First-principles data

We ran vdW-DF3-opt2 on hexagonal Pb$_3$Zr$_5$ in P6$_3$/mcm, No. 193 and found that its formation energy is -0.3 eV/atom. Experimentally, it has a formation enthalpy of -404 kJ/mol (give or take 0.032, by direct synthesis calorimetry).